Calculated properties

trigonal TaPF (P3m1) / GGA-PBEsol / N(E) within ~0.2 eV of EF: 0.645 states/eV per atom / average Fermi velocity: 3.757 10⁵ m/s
rhombohedral MgSiPAs (R3m), +1.5% equibiaxial strain in (0001) / LAK / N(E) within ~0.2 eV of EF: 0.145 states/eV per atom / E_strain: 3.877 meV/atom / half-trace of the in-plane stress tensor (compression negative): 1.805 GPa
Cu (Fm-3m), +2% biaxial strain in the (001) plane, other dimensions held / GGA-PBE / N(E) within ~0.2 eV of EF: 0.312 states/eV per atom / average Fermi velocity: 10.77 10⁵ m/s / E_strain: 7.995 meV/atom / half-trace of the in-plane stress tensor (compression negative): 5.212 GPa
orthorhombic PtNi3Ge4 (platinum nickel germanide) (Cmmm) / WC / N(E) within ~0.2 eV of EF: 0.497 states/eV per atom
Hf4ZrC2N3 (Imm2), +3% biaxial strain in the (001) plane / GGA-PBE / N(E) within ~0.2 eV of EF: 0.252 states/eV per atom / half-trace of the in-plane stress tensor (compression negative): 14.85 GPa
rhombohedral HfTiC (hafnium titanium carbide) (R3m) / LDA / N(E) within ~0.2 eV of EF: 0.604 states/eV per atom / average Fermi velocity: 3.138 10⁵ m/s
rhombohedral antimony (R-3m), at 1.5 GPa / PBE+D3(BJ) (remark: doubtful) / N(E) within ~0.2 eV of EF: 0.100 states/eV per atom
FeCo3PdNi3 (P-4m2), +2.4% uniaxial strain along [001] / r2SCAN+rVV10 / N(E) within ~0.2 eV of EF: 0.943 states/eV per atom / spin polarization ratio near the Fermi energy: -70.58 % / largest local magnetic moment (spin contribution): 2.899 μB
1T-titanium diselenide (P-3m1), +1.5% biaxial strain in (0001), no Poisson relaxation / PBE+D3(BJ) / N(E) within ~0.2 eV of EF: 0.304 states/eV per atom / average Fermi velocity: 3.836 10⁵ m/s / E_strain: 3.491 meV/atom / half-trace of the in-plane stress tensor (compression negative): 2.038 GPa
tetragonal Pb2CuZnO4 (lead copper zinc oxide) (P4/mmm) / LDA / N(E) within ~0.2 eV of EF: 0.110 states/eV per atom
tetragonal ScTaPd6 intermetallic (P4/mmm), -1.5% strain applied along the [110] axis / GGA-PBE (remark: doubtful) / N(E) within ~0.2 eV of EF: 0.230 states/eV per atom
rocksalt zirconium nitride (Fm-3m), at 5 GPa / GGA-PBE / N(E) within ~0.2 eV of EF: 0.334 states/eV per atom / average Fermi velocity: 10.16 10⁵ m/s / ħω_p (directional average): 8.812 eV / mean ρ0 × λ over crystal directions: 6.670 10⁻¹⁶ Ω m²; vs measured: ZrN (Fm-3m): plasma energy = 8.08 eV (film, Drude-Lorentz fit to a published dielectric function)
W3Ag (Cmmm) / GGA-PBEsol / N(E) within ~0.2 eV of EF: 0.608 states/eV per atom / average Fermi velocity: 5.416 10⁵ m/s / ħω_p (directional average): 6.112 eV / mean ρ0 × λ over crystal directions: 8.744 10⁻¹⁶ Ω m²
Ru3Cu (Pmm2) / LDA / N(E) within ~0.2 eV of EF: 1.225 states/eV per atom / average Fermi velocity: 2.812 10⁵ m/s
cubic Co3Fe intermetallic (Pm-3m), in the unit cell of Pt3Fe / GGA-PBEsol / N(E) within ~0.2 eV of EF: 1.380 states/eV per atom / average Fermi velocity: 2.734 10⁵ m/s / spin polarization ratio near the Fermi energy: -76.43 % / largest local magnetic moment (spin contribution): 2.899 μB
trigonal FeNi5 intermetallic (P-3m1), at 4 GPa / GGA-PBEsol / N(E) within ~0.2 eV of EF: 1.361 states/eV per atom / spin polarization ratio near the Fermi energy: -74.36 % / largest local magnetic moment (spin contribution): 2.541 μB
tetragonal Sr2TiRuO6 (strontium titanium ruthenium oxide) (P4/mmm) / GGA-PBEsol / N(E) within ~0.2 eV of EF: 0.373 states/eV per atom
trigonal In2AlBi3 intermetallic (P3m1) / LDA / N(E) within ~0.2 eV of EF: 0.047 states/eV per atom / Hill shear modulus: 19.37 GPa / isotropic Young's modulus in the Voigt–Reuss–Hill (VRH) scheme: 50.34 GPa / elastic stiffness c11: 70.81 GPa / elastic stiffness c12: 29.29 GPa / elastic stiffness c13: 25.22 GPa
rhombohedral tantalum disulfide (TaS2) (R-3m), -1.5% equibiaxial strain in (0001) / PBE+D3(BJ) / N(E) within ~0.2 eV of EF: 0.444 states/eV per atom / E_strain: 5.887 meV/atom / half-trace of the in-plane stress tensor (compression negative): -3.308 GPa
Ru (Fm-3m) / GGA-PBEsol / N(E) within ~0.2 eV of EF: 1.056 states/eV per atom / average Fermi velocity: 6.922 10⁵ m/s / Hill shear modulus: 200.6 GPa / isotropic Young's modulus in the Voigt–Reuss–Hill (VRH) scheme: 502.4 GPa / elastic stiffness c11: 514.9 GPa / elastic stiffness c12: 248.8 GPa; vs measured: Ru (hcp, P63/mmc): shear modulus = 171 GPa (298 K, approximate), Young's modulus = 432 GPa
tetragonal Sr2MoNbO6 (strontium molybdenum niobium oxide) (P4/mmm) / LDA / N(E) within ~0.2 eV of EF: 0.226 states/eV per atom
tetragonal ordered Hf0.5Ti0.5N (P4/mmm), +2% equibiaxial strain in (001) / revPBE / N(E) within ~0.2 eV of EF: 0.450 states/eV per atom / average Fermi velocity: 6.841 10⁵ m/s / half-trace of the in-plane stress tensor (compression negative): 10.39 GPa
Hf2CN (R-3m), +1.5% uniaxial strain along [0001], other dimensions held / GGA-PBEsol / N(E) within ~0.2 eV of EF: 0.233 states/eV per atom / E_strain: 3.992 meV/atom / uniaxial stress (tension positive): 7.292 GPa
rhombohedral ZrTaSi2 (zirconium tantalum silicide) (R-3m) / GGA-PBE / N(E) within ~0.2 eV of EF: 0.582 states/eV per atom / average Fermi velocity: 4.315 10⁵ m/s / ħω_p (directional average): 4.345 eV / ħω_p,ab: 4.356 eV / c-axis Drude plasma frequency: 4.321 eV / mean ρ0 × λ over crystal directions: 12.94 10⁻¹⁶ Ω m²
monoclinic Au2Ga2S3Se (Pm) / GGA-PBEsol / N(E) within ~0.2 eV of EF: 0.264 states/eV per atom
trigonal TiCoAl intermetallic (P3m1) / GGA-PBE / N(E) within ~0.2 eV of EF: 1.074 states/eV per atom / average Fermi velocity: 1.432 10⁵ m/s / elastic stiffness c11: 160.1 GPa / elastic stiffness c12: 62.06 GPa / elastic stiffness c13: 96.07 GPa / elastic stiffness c33: 253.1 GPa
tetragonal Pd3Ta intermetallic (I4/mmm), in the unit cell of Pd3Cu / GGA-PBE / N(E) within ~0.2 eV of EF: 0.329 states/eV per atom / average Fermi velocity: 5.651 10⁵ m/s
β-strontium disilicide, +1.5% equibiaxial strain in (001) / GGA-PBEsol / N(E) within ~0.2 eV of EF: 0.291 states/eV per atom / E_strain: 3.170 meV/atom / half-trace of the in-plane stress tensor (compression negative): 1.560 GPa
cubic AgCuNiBi intermetallic (F-43m), in the unit cell of AgCuNiSn / WC / N(E) within ~0.2 eV of EF: 0.341 states/eV per atom / average Fermi velocity: 6.407 10⁵ m/s / largest local magnetic moment (spin contribution): 0.000 μB
VNbCN (P4/mmm) / RPBE / N(E) within ~0.2 eV of EF: 0.555 states/eV per atom / average Fermi velocity: 5.266 10⁵ m/s
ZrTaGe2 (Pmm2), -2.4% uniaxial strain along [010] / WC / N(E) within ~0.2 eV of EF: 0.578 states/eV per atom
tetragonal ordered Mg0.5Hg0.5Se (P4/mmm), at 1.5 GPa / LDA / N(E) within ~0.2 eV of EF: 0.245 states/eV per atom / average Fermi velocity: 6.827 10⁵ m/s